At the r²SCAN+rVV10 level, the (0001) surface of AlTe (space group P-6m2) shows an electron affinity Eea calculated with a semilocal XC functional of 3.70 eV and an ionisation energy I at the semilocal level of 4.59 eV.

At the r2SCAN level, Cu3Cd2Zn2Al3Te8Se2 (space group C2) shows a compression modulus of 52 GPa.

According to G0W0 with the Bethe-Salpeter equation (from r²SCAN), O36 Sr11 Tl2 Zn23 (space group P1, #1) has a calculated G0W0+BSE optical gap of 2.45 eV and a calculated binding energy of the exciton associated with the optical gap of 0.30 eV.

At the r²SCAN+rVV10 level, La1 Nb1 O4 (space group P21/c, #14) shows an atomic volume of 13.6 Å3/atom. Experimentally, La1 Nb1 O4 (C2/c) has a volume of 13.85 Å³/atom (diffraction).

At the r2SCAN level, Ge1 Mn1 Ti1 (space group Pnma, #62) shows a rigidity modulus of 81 GPa and an elastic modulus (E) of 199 GPa.

According to r²SCAN+rVV10, Cs2 F4 Sr1 (space group Pbam, #55) has an atomic volume of 23.2 Å3/atom.

At the band alignment (HSE06, as a correction to r²SCAN+rVV10) level, the (101) surface of KNa2NbS4 (space group P-421c) (against: InP) (remark: about 1.8 eV more on a face of like energy) shows an Ev(InP) − Ev (HSE06, lowest-energy facet) of -0.72 eV.

At the r2SCAN level, the (221) surface of MgPd2Al (space group Fm-3m) shows a work function of 4.09 eV.